Calculated properties

crystal & symmetry & system & theory & remark & result & measured \\
\hline
triclinic BiNiAsO$_5$ & P$\bar{1}$, triclinic & silver-on-nickel substitution, 1 in every 4 substituted & r2SCAN & - & net spin magnetic moment per cell 7 Bohr magnetons; max. atomic spin moment m$_s$ 1.706 Bohr magnetons & - \\
trigonal AlCo$_2$Si$_2$ & P$\bar{3}$m1, trigonal & magnesium-on-silicon substitution, doped with 16.7% magnesium & LDA & - & density of states within about 0.4 eV of the Fermi energy 0.551 states/eV per atom & - \\
trigonal MnS$_2$O$_6$F$_2$ & P$\bar{3}$, trigonal & 2D sheet, 3-layer & HISS & - & effective mass of electrons 0.59 m₀ & - \\
monoclinic Te$_4$O$_4$SeS$_3$ & Cm, monoclinic & - & SCAN0 & doubtful: it includes the strain energy of another functional's geometry & mixing energy relative to TeOSe and TeOS in the P21/m structure -2.273 meV/atom & - \\
Mg5Al9 & R-3m & Zn substituting for Al (site 1 of 3), 1 in 36 & SG4 & - & ΔE$_{sub}$ -0.16 eV & - \\
rhombohedral InZn$_3$Y$_4$ & R$\bar{3}$m, rhombohedral & lead-on-indium substitution, 1 in every 4 substituted & r2SCAN & - & ΔE$_{sub}$ -0.06 eV & - \\
MgCu2SiS4 & Pmn21 & Mo substituting for Si, 1 in 4 & r2SCAN+rVV10 & - & net spin magnetic moment per cell 2 Bohr magnetons; max. atomic spin moment m$_s$ 1.274 Bohr magnetons & - \\
(110)-oriented cubic FeCaBa$_2$O$_6$ surface & Fm$\bar{3}$m, cubic & 5.8 Å slab & LDA & doubtful: it includes the strain energy of another functional's geometry & surface energy 1.25 J/m^2 & - \\
VTe5 & Cmcm & sheet, 2 layers & r2SCAN+D3(BJ) & - & average nearest-neighbour interatomic distance 2.772 Å; geometric thickness (center to center of the outermost atoms) 12.15 Å; mean interlayer distance 7.178 Å & - \\
ZrS2 & R-3m & sheet, 4 layers & LDA & - & electron affinity (EA) 5.80 eV & - \\
CsAgO & I4/mmm & Ni substituting for Ag, 1 in 12 & r2SCAN & - & ΔE$_{sub}$ -0.42 eV & - \\
2H-MoSe$_2$ & P6$_3$/mmc, hexagonal & - & HSE06+D3(BJ) & - & calculated largest energy gap near the Fermi level 1.117 eV; calculated energy gap between occupied and unoccupied states 1.117 eV & band gap 1.1 eV (n-type) \\
gamma-Ti$_3$O$_5$ & - & sulfur-on-oxygen substitution (site 1 of 3), 1 in every 20 substituted & OFR2 & - & density of states within about 0.4 eV of the Fermi energy 0.685 states/eV per atom & - \\
(10$\bar{1}$0)-oriented hexagonal SnPd$_2$Ca surface & P6$_3$/mmc, hexagonal & 7.9 Å slab & vdW-DF-C09 & - & calculated E$_{gap}$ 0.00 eV & - \\
monoclinic W$_3$NbS$_3$Se$_5$ & Pm, monoclinic & neutral missing sulfur atom (site 2 of 3), 24-atom host supercell & MS-PBEl & - & density of states within about 0.4 eV of the Fermi energy 0.320 states/eV per atom & - \\
(0001)-oriented hexagonal InZr$_3$ surface & P6$_3$/mmc, hexagonal & 10.3 Å slab & r2SCAN+D3(BJ)-ATM & - & work function Φ 4.05 eV & - \\
(100)-oriented orthorhombic PbSbO$_2$I surface & Cmcm, orthorhombic & 5.7 Å slab & BEEF-vdW & - & calculated minimum direct energy gap 1.574 eV & bulk PbSbO2I (alloy, I4/mmm): band gap 2.48 eV (UV/Vis diffuse reflectance) \\
triclinic HgCd$_3$Zn$_2$S$_4$Se$_2$ & P1, triclinic & - & mTASK & - & hole eff. mass (directional harmonic avg.) 0.456 m₀ & - \\
monoclinic LaAs$_2$ & P2$_1$/c, monoclinic & - & HSE06 & - & volume 25.1 Å³ per atom & LaAs2 (Cc): volume 24.90 Å³/atom (295 K, diffraction) \\
monoclinic In$_5$AsSb$_4$ & Cm, monoclinic & neutral indium on the antimony site (site 2 of 4), 30-atom simulation cell, with respect to the elemental phases & SevenNet-0 (machine-learned potential) & - & ΔE$_f$ 0.78 eV & - \\
orthorhombic Al$_4$PAs$_2$Sb & Amm2, orthorhombic & nitrogen-on-arsenic substitution, 1 in every 12 substituted & HSE06 & - & calculated largest energy gap near the Fermi level 0.933 eV; calculated energy gap between occupied and unoccupied states 0.933 eV & - \\
(10$\bar{1}$0)-oriented rhombohedral SnPbPo$_2$ surface & R$\bar{3}$m, rhombohedral & 8.0 Å slab & r2SCAN & - & E$_{vac}$ − E$_{VBM}$ 4.75 eV & - \\
tetragonal Sc$_4$SbTe$_3$ & I4/mmm, tetragonal & - & r2SCAN-L & - & calculated E$_{gap}$ 0.00 eV & - \\
TiV5Pt2 & P-4m2 & - & r2SCAN & - & polycrystalline transverse sound velocity 3.275 km/s; Debye temperature from elastic wave velocities 451.2 K & - \\